BaNiZnAs2 in I-4m2 by MS-B86bl -> DOS within ~0.2 eV of EF 0.586 states/eV per atom
TiAu₃ in No. 123 by PBEsol -> DOS within ~0.2 eV of EF 0.700 states/eV per atom, mean Fermi velocity ⟨vF⟩ 5.046 10⁵ m/s
LaGe₅ in No. 71, +2.25% equibiaxial strain in (100), other strain components zero by r²SCAN -> DOS within ~0.2 eV of EF 0.416 states/eV per atom, total energy per atom referenced to zero strain 11.48 meV/atom, mean in-plane normal stress in the tension-positive convention 3.658 GPa
beta-TiBr3 in P63/mcm, at 2 GPa by rVV10 (remark: doubtful: the k-mesh, or the interpolation on it, may be too coarse) -> DOS within ~0.2 eV of EF 0.862 states/eV per atom, DOS spin polarization near EF 44.84 %, largest local magnetic moment (spin contribution) 0.122 μ_B
PtAu₃ in No. 12, (001) plane strained biaxially by +2.4% by PBEsol (remark: doubtful: the average over energy may be far from the value at the Fermi level itself, and can even change the other way) -> DOS within ~0.2 eV of EF 0.383 states/eV per atom
B20 PtAl, (111) plane strained biaxially by -1.6% by WC -> DOS within ~0.2 eV of EF 0.203 states/eV per atom
Ca₃InO in No. 221 by WC -> DOS within ~0.2 eV of EF 0.723 states/eV per atom
Mo₂ZrS₃Te₃ in No. 156 by rVV10 -> DOS within ~0.2 eV of EF 0.471 states/eV per atom, arithmetic mean of the Voigt and Reuss shear moduli 22.85 GPa, Hill-averaged Young's modulus 57.74 GPa, elastic stiffness coefficient c11 105.3 GPa, elastic stiffness coefficient c12 21.60 GPa, elastic stiffness coefficient c13 22.48 GPa
Mn2N in P63/mmc, at 6 GPa by PBEsol -> DOS within ~0.2 eV of EF 0.833 states/eV per atom
B19 WIr in No. 51, (010) plane strained biaxially by -2.25% by r²SCAN+rVV10 -> DOS within ~0.2 eV of EF 0.563 states/eV per atom, mean Fermi velocity ⟨vF⟩ 6.094 10⁵ m/s, total energy per atom referenced to zero strain 39.27 meV/atom, mean in-plane normal stress in the tension-positive convention -19.18 GPa
TaNb₂N in No. 65, lattice parameters set to TaCr₂N values by r²SCAN -> DOS within ~0.2 eV of EF 0.502 states/eV per atom, mean Fermi velocity ⟨vF⟩ 5.180 10⁵ m/s
Hf2AuNi in Amm2 by r²SCAN -> DOS within ~0.2 eV of EF 0.765 states/eV per atom, mean Fermi velocity ⟨vF⟩ 2.954 10⁵ m/s, Drude plasma energy ħω_p averaged over directions 3.524 eV, ρ0λ averaged over transport directions 14.39 10⁻¹⁶ Ω m²
Ta₃Al₅ in No. 65 by WC -> DOS within ~0.2 eV of EF 0.493 states/eV per atom
CoPt₃ in No. 12, (001) plane strained biaxially by +2.4% by mBEEF -> DOS within ~0.2 eV of EF 1.020 states/eV per atom, mean Fermi velocity ⟨vF⟩ 3.519 10⁵ m/s, DOS spin polarization near EF -28.13 %, largest local magnetic moment (spin contribution) 2.228 μ_B; vs measured: unstrained CoPt3 (Pm-3m): ordered moment 1.64 μB (for Co, polarized neutron diffraction)
TaSnSe₂ in No. 187, uniaxial ε_[11̄00] = -2.25%, ε⊥ = 0 by r²SCAN -> DOS within ~0.2 eV of EF 0.377 states/eV per atom, mean Fermi velocity ⟨vF⟩ 5.531 10⁵ m/s, total energy per atom referenced to zero strain 5.200 meV/atom, uniaxial normal stress (compression negative) -3.304 GPa
Ni₂InAuSn₂ in No. 115 by r²SCAN+rVV10 -> DOS within ~0.2 eV of EF 0.448 states/eV per atom
YHf2Rh3 in P4/mmm by HSE06 -> DOS within ~0.2 eV of EF 0.531 states/eV per atom
SrPdIn in No. 12 by HSE06 -> DOS within ~0.2 eV of EF 0.503 states/eV per atom
MgScAuCu in F-43m, on the lattice of MgScIrCu by revTPSS -> DOS within ~0.2 eV of EF 0.519 states/eV per atom, mean Fermi velocity ⟨vF⟩ 6.174 10⁵ m/s
GaAlAsN in No. 160 by LDA -> DOS within ~0.2 eV of EF 0.081 states/eV per atom
tetragonal rutile VO₂ by mBEEF -> DOS within ~0.2 eV of EF 0.453 states/eV per atom, DOS spin polarization near EF 100 %, largest local magnetic moment (spin contribution) 1.191 μ_B
Mo₃S₂Se₄ in No. 164 by rVV10 -> DOS within ~0.2 eV of EF 0.487 states/eV per atom
TiRhPtIn in I-4m2, on the lattice of ScRhPtIn by LDA -> DOS within ~0.2 eV of EF 0.848 states/eV per atom, mean Fermi velocity ⟨vF⟩ 2.006 10⁵ m/s
Zr₂Ti₃Ir in No. 166 by r²SCAN -> DOS within ~0.2 eV of EF 1.101 states/eV per atom